Computed values

According to DFT-HSE06, cubic K3SbS4 (potassium tetrathioantimonate) in I-43m, No. 217 has a calculated least direct gap of 3.44 eV, a calculated band gap with spin-orbit coupling of 3.36 eV and a calculated least direct gap with spin-orbit coupling of 3.44 eV. At the r2SCAN+rVV10 level, triclinic C16H24N2NiO10S2 in P-1, No. 2 shows a calculated least direct gap of 3.12 eV. At the DFT-HSE06 level, KPdHfF7 in Pnna shows a calculated least direct gap of 4.09 eV. At the DFT-HSE06 level, tetragonal Fr4O5Te in I4, No. 79 shows a calculated least direct gap of 3.11 eV, a calculated band gap with spin-orbit coupling of 3.10 eV and a calculated least direct gap with spin-orbit coupling of 3.10 eV. At the DFT-HSE06 level, CsCuHfS3 in Cmcm shows a calculated least direct gap of 1.67 eV, a calculated band gap with spin-orbit coupling of 1.67 eV and a calculated least direct gap with spin-orbit coupling of 1.67 eV. In experiments on it, the band gap is 1.7 eV (powder, diffuse reflectance). According to DFT-HSE06, monoclinic Ni5(Se2O5)2(HSeO3)2Cl4 in C2/c, No. 15 has a calculated least direct gap of 4.33 eV. At the DFT-HSE06 level, monoclinic PbTiSiO5 in C2/c, No. 15 shows a calculated least direct gap of 3.25 eV, a calculated band gap with spin-orbit coupling of 3.17 eV and a calculated least direct gap with spin-orbit coupling of 3.22 eV. At the DFT-HSE06 level, FrZn4P3 in P4/mmm shows a calculated least direct gap of 0.85 eV, a calculated band gap with spin-orbit coupling of 0.81 eV and a calculated least direct gap with spin-orbit coupling of 0.81 eV. At the DFT-HSE06 level, rhombohedral MgCdI4 in R-3m, No. 166 shows a calculated least direct gap of 3.62 eV, a calculated band gap with spin-orbit coupling of 2.98 eV and a calculated least direct gap with spin-orbit coupling of 3.38 eV. At the DFT-HSE06 level, triclinic Li2CaMoCl8 in P-1, No. 2 shows a calculated least direct gap of 1.74 eV. At the DFT-HSE06 level, triclinic C17H13F4NOS in P-1, No. 2 shows a calculated least direct gap of 3.89 eV and a calculated band gap with spin-orbit coupling of 3.83 eV. According to DFT-HSE06, rhombohedral Ag2ZnSnCl6 in R3, No. 146 has a calculated least direct gap of 4.02 eV, a calculated band gap with spin-orbit coupling of 3.68 eV and a calculated least direct gap with spin-orbit coupling of 3.98 eV. At the DFT-HSE06 level, orthorhombic Y2BiRuO8 in Cmmm, No. 65 shows a calculated least direct gap of 1.67 eV. At the DFT-HSE06 level, trigonal MgAl2O4 (magnesium aluminium oxide) in P3m1, No. 156 shows a calculated least direct gap of 6.68 eV and a calculated band gap with spin-orbit coupling of 6.67 eV. At the DFT-HSE06 level, monoclinic SiO2 (silicon(IV) oxide) in C2/m, No. 12 shows a calculated least direct gap of 7.65 eV and a calculated band gap with spin-orbit coupling of 7.65 eV. In the lab, SiO2 (P42/mnm) shows an optical gap of 8.75 eV (single crystal, 290 K, optical absorption threshold). In the lab, SiO2 (phase not stated) shows a band gap of 9.0 eV (300 K). At the DFT-r2SCAN level, tetragonal K2SiH5F in I4mm, No. 107 shows a calculated least direct gap of 3.69 eV.